At the r²SCAN level, CdHgS2 [P-4m2] (remark: without LO-TO splitting) shows a highest-frequency Γ mode without LO–TO splitting of 279 1/cm.
According to PET-OMat-S (machine-learned potential), Zn3B2Ge3C2 [P-6m2] has an arithmetic mean of the Voigt and Reuss shear moduli of 40.29 GPa, a polycrystalline Young's modulus (Hill) of 106.7 GPa, a stiffness matrix element C11 of 197.6 GPa, a stiffness matrix element C12 of 86.44 GPa, a stiffness matrix element C13 of 67.49 GPa and a stiffness matrix element C33 of 115.4 GPa.
At the PBE level, wurtzite AlN [P63mc] (biaxial ε∥ = +1.5%, (0001) plane) shows a strain perpendicular to the (0001) plane of -0.852 %.
At the LDA level, Li3Ag3Sn2 [R3m] shows a DOS near EF (about ±0.2 eV) of 0.253 states/eV per atom.
At the PBE level, ordered PtNi3Ge0.5Si3.5 [Pm] (biaxial ε∥ = -2%, (001) plane) shows a unit-cell edge length a of 5.213 Å, a unit cell dimension b of 3.364 Å, a c-axis length of 11.84 Å, a theoretical density of 8.093 g/cm³, a mean nearest-neighbor separation of 2.318 Å and a min. Ge–1NN distance of 2.384 Å.
According to PBEsol, rutile SnO2 [P42/mnm] (-1.5% uniaxial strain along [001]) has a cell volume per atom of 12 Å³ per atom. In experiments on unstrained SnO2 (P42/mnm), the volume is 11.91 Å³/atom (diffraction).
According to PBEsol, ordered Si0.5Sn0.5 [Cm] (biaxial ε∥ = +1%, (001) plane) (remark: doubtful) has a DOS near EF (about ±0.4 eV) of 0.429 states/eV per atom and an E_strained − E_unstrained of 0.820 meV atom⁻¹.
At the MS2 level, Cu2CdGeO4 [I4mm] (remark: doubtful: it includes the strain energy of another functional's geometry) shows an E_form of -0.8 eV/atom.
According to PBE, Hf3NbO8 [Amm2] has an E_form of -3.2 eV/atom.
According to SevenNet-0 (machine-learned potential), Pd2Si [Pnma] has an arithmetic mean of the Voigt and Reuss shear moduli of 25.67 GPa, a polycrystalline Young's modulus (Hill) of 73.27 GPa, a Poisson's ratio (Voigt–Reuss–Hill average) of 0.427, a polycrystalline longitudinal elastic wave velocity vl of 4.694 km/s, a speed of sound (shear waves, polycrystal) of 1.674 km/s and an elastic Debye temperature θD of 231.9 K. In the lab, Pd2Si (P-62m) shows a Debye temperature of 337 K (calorimetric, low-temperature specific heat).
At the HSE06@PBE level, ZrO2 [Pca21] shows a calculated energy gap of 5.9 eV. In experiments on ZrO2 (phase not stated), the band gap is 5.8 eV (indirect).
At the PET-OMat-S (machine-learned potential) level, Ti4Ir7Co [C2/m] (remark: without LO-TO splitting) shows a highest-frequency Γ mode without LO–TO splitting of 315 1/cm.